Calculated properties

Crystal, Symmetry, System, Method, Remark, Result, experiment
ordered InSe0.25S0.75, P-3m1, "(0001) in-plane biaxial strain of +2%, no out-of-plane cell relaxation", PBE+D3(BJ), -, hole conductivity effective mass (directional harmonic mean) 0.164 mₑ; total energy per atom referenced to zero strain 5.945 meV atom⁻¹; average in-plane stress (σxx + σyy)/2 (tensile > 0) 1.726 GPa, -
WSbBi, Pmn21, -, PW91, -, electronic DOS in a window of about ±0.2 eV centered on the Fermi energy 0.506 states/eV per atom, -
SnPt3SSe7, P3m1, "(0001) in-plane biaxial strain of +2.4%, no out-of-plane cell relaxation", r²SCAN+rVV10, -, calculated VBM–CBM gap 0.0 eV, -
TiNbRu4Al2, R-3m, +0.5% biaxial strain in the (0001) plane, DFT (r2SCAN), -, electronic DOS in a window of about ±0.2 eV centered on the Fermi energy 0.537 states/eV per atom; total energy per atom referenced to zero strain 0.921 meV atom⁻¹; average in-plane stress (σxx + σyy)/2 (tensile > 0) 1.981 GPa, -
Co2Pt3Ni3, Pmmm, -, MACE-MPA-0 (machine-learned potential), -, lowest ω_opt(Γ) (< 0 if imaginary) 91.17 cm⁻¹, -
ordered Mg0.25Cd0.25Zn0.5S, P3m1, "biaxial ε∥ = +1%, (0001) plane", DFT (PBEsol), -, lowest ω_opt(Γ) (< 0 if imaginary) 42.00 cm⁻¹, -
monoclinic LiVO3, C2/c, -, DFT (PBEsol), -, minimum first-shell coordination distance d_min of Li 1.976 Å; maximum first-shell Li–neighbour separation r_max 2.263 Å, -
CuPt-ordered Ga2PAs, R3m, -, DFT (PBE), -, hole conductivity effective mass (directional harmonic mean) 0.146 mₑ, -
ordered SnS0.25Se0.5Te0.25, Cm, -, DFT (PBE), doubtful, me* 0.14 mₑ, -
ordered Ba0.5Sr0.5HfO3, P4/mmm, -, DFT (PBEsol), -, formation enthalpy -3.5 eV/atom, -
ordered Sn0.5Ge0.5S, P4/mmm, -, PET-OMAD-S (machine-learned potential), -, bulk modulus 68 GPa, -
ordered Sn0.1Si0.4Ge0.5, I-4, -, PET-OMat-S (machine-learned potential), -, cell volume per atom 23 Å³/atom, -
LaAgSb2, P4/nmm, "biaxial ε∥ = +2.4%, (100) plane", PET-OMAD-S (machine-learned potential), -, cell volume per atom 26 Å³/atom, -
NaCl-type AgCl, -, "biaxial ε∥ = +2%, (001) plane", r²SCAN+D3(BJ), -, calculated lowest direct bandgap 3.556 eV, "unstrained AgCl (Fm-3m): smallest direct gap = 5.1 eV (roughly, at an unstated temperature, from the absorption edge)"
InAlO3, R32, -, DFT (r2SCAN), doubtful: it includes the strain energy of another functional's geometry, formation enthalpy -2.5 eV/atom, -
Eu4Ta2O9, P-3m1, -, PBE+U, -, magnetization M 1.9 Bohr magnetons per atom, -
BaCdBiF, P4/nmm, +2% uniaxial strain parallel to [001], PBE0@PBE, -, calculated VBM–CBM gap 1.5 eV, -
C15 MgCu2, -, at a pressure of 5 GPa, DFT (PBE), -, cell volume per atom 14 Å³/atom, MgCu2 (Fd-3m) at ambient pressure: volume = 14.42 Å³/atom (diffraction)
CoPt3Cu2, P3m1, -, DFT (PBEsol), -, a-axis length 2.681 Å; unit cell dimension c 12.84 Å; crystallographic density Dx 16.02 g cm⁻³; average nearest-neighbor distance ⟨dNN⟩ 2.576 Å; minimum first-shell coordination distance d_min of Co 2.496 Å; maximum first-shell Co–neighbour separation r_max 2.681 Å, -
PbZrO3, P4mm, -, hybrid DFT (HSE06), -, calculated lowest direct bandgap 3.711 eV, -
PtIrGe, F-43m, -, PET-OMat-S (machine-learned potential), -, lowest ω_opt(Γ) (< 0 if imaginary) 153.9 cm⁻¹, -
H2SO4, P212121, -, HSE06@PBE, -, calculated VBM–CBM gap 8.5 eV, -
PbSrZr2O6, Fm-3m, -, MACE-MPA-0 (machine-learned potential), without LO-TO splitting, top zone-centre optical mode 805 cm⁻¹, -
rock-salt NaH, -, -, DFT (r2SCAN), doubtful; without LO-TO splitting, top zone-centre optical mode 470 cm⁻¹, "highest zone-centre phonon = 500.3 cm⁻¹ (powder, zone-centre TO phonon)"